Calculated properties

Task: estimate the r2SCAN result for CuNiSi (space group No. 194).
Answer: volume 11.2 Å³/atom

Task: estimate the PBEsol result for Mo6Ti30BaN39 (space group No. 162).
Answer: surface energy of the lowest termination of the easiest face 0.04 J/m² and work function of the lowest termination of the easiest face 1.93 eV

Q: What does HSE06 give for Pt2NiP6 (space group No. 147)?
A: The computed band gap is 0.21 eV.

Task: estimate the r2SCAN+rVV10 result for MoTa3S8 (space group No. 8).
Answer: volume 19.1 Å³/atom

Task: estimate the HSE06 result for 2H-InAs.
Answer: computed band gap 0.47 eV
Experimentally, InAs (wurtzite, P63mc) has a band gap of 0.44 eV (nanostructure, 300 K, polarized photocurrent spectroscopy).

Q: What does HSE06+D3 give for KGeP (space group No. 160)?
A: The computed band gap is 1.43 eV.

Q: What does r2SCAN give for Sn3Zr5 (space group No. 193)?
A: The density is 7.40 g/cm³, the energy above competing phases is -29 meV/atom, the cohesive energy is 5.41 eV/atom and the states at Fermi level is 0.49 per eV per atom.

Task: estimate the r2SCAN+rVV10 result for Sm3Hf(HO2)(SeO4)4(OH)4·3H2O (space group No. 1).
Answer: hole self-trapping energy 2.32 eV and depth of the self-trapped hole's level 3.98 eV